Simulation summary

1. WPt3 (space group Pm-3m): rev-vdW-DF2 average volume per atom 15.4 Å³ per atom
2. Cr3Si (space group Fm-3m): RPA@PBEsol (remark: doubtful: it includes the strain energy of another functional's geometry) formation energy -0.12 eV per atom; vs measured: Cr3Si (Pm-3n): formation enthalpy -30 kcal/mol (298 K)
3. lithium aluminum ditelluride (LiAlTe₂) (space group P-3m1): PET-OMAD-S (machine-learned potential) (remark: without LO-TO splitting) maximum zone-center phonon frequency (no LO-TO splitting) 328 1/cm
4. FrLiCdTeSe (space group C222₁): DFT (PBEsol) CBM effective mass 0.15 m_e
5. BaSe₂Te (space group Cc): DFT (LDA) (remark: without LO-TO splitting) maximum zone-center phonon frequency (no LO-TO splitting) 189 1/cm
6. NbOsBi (space group F-43m): DFT (r2SCAN) directional harmonic mean hole mass ⟨1/mh*⟩⁻¹ 0.512 m_e
7. wurtzite indium monoantimonide, +4.5% shear strain between [0001] and [1-100]: DFT (r2SCAN) elastic strain energy 3.828 meV/atom, shearing stress (τ) 0.785 GPa
8. ordered HfSe₁.₅S₀.₅ (space group P-3m1): rVV10 average volume per atom 25.1 Å³ per atom
9. RuAu (space group P-3m1): PET-OMAD-S (machine-learned potential) C44 41.41 GPa, polycrystalline Poisson's ratio ν (Hill average) 0.354, longitudinal wave speed cL in a polycrystal 4.324 km s⁻¹, speed of sound (shear waves, polycrystal) 2.057 km s⁻¹, Debye temperature from elastic wave velocities 278.1 K
10. MnAgZnIn (space group P4mm), -1.5% uniaxial strain along [110]: hybrid DFT (HSE06) (remark: doubtful: it relaxed to a cell whose proportions differ from the given one's by over 8%) density of states N(E) averaged over approximately EF ± 0.2 eV 0.284 states/eV per atom, spin polarization ratio near the Fermi energy -15.42 %, max. atomic spin moment ms 4.275 μ_B, elastic strain energy 1.067 meV/atom, uniaxial tensile stress (negative in compression) -1.235 GPa
11. KNa2Au3SbP (space group R3m), +1.6% biaxial strain in the (0001) plane, other dimensions held: PET-OMat-S (machine-learned potential) elastic strain energy 2.228 meV/atom, avg. in-plane stress (+ = tension) 0.827 GPa
12. NaSnP (space group P3m1): ωB97X calculated bandgap energy 5.35 eV; vs measured: NaSnP (P63mc): band gap 0.95 eV (powder, diffuse reflectance)